DFT results

Compound, Symmetry, Theory, r2SCAN band gap with spin-orbit coupling [eV], experiment
C18H14BrN3O2, P-1, r²SCAN + spin-orbit coupling, 1.75, -
Sc6Ba5O14, Cmc21, r²SCAN + spin-orbit coupling, 4.15, -
phosphorus(V) fluoride (PF5), I4/m, r²SCAN + spin-orbit coupling, 7.41, -
Sc2Te3, P21/m, r²SCAN + spin-orbit coupling, 0.21, -
LaRhF6, Fm-3m, r²SCAN + spin-orbit coupling, 2.40, -
CdK6Te4, P63mc, r²SCAN + spin-orbit coupling, 1.88, "band gap 2.51 eV (powder, optical)"
PbAgSF, P4/nmm, r²SCAN + spin-orbit coupling, 1.48, -
ordered In0.5Ga0.5F3, R-3, r²SCAN + spin-orbit coupling, 5.53, -
ZrSeS, Pmn21, r²SCAN + spin-orbit coupling, 0.75, "ZrSeS (alloy, P-3m1): band gap 1.32 eV (optical absorption)"
MgZnO2, Pna21, r²SCAN + spin-orbit coupling, 2.71, "Mg0.5Zn0.5O (alloy): band gap 4.5 eV (film, metastable solid solution)"
RbTlC2O6, C2/c, r²SCAN + spin-orbit coupling, 2.15, -
RePbO4F, C2/m, r²SCAN + spin-orbit coupling, 3.37, -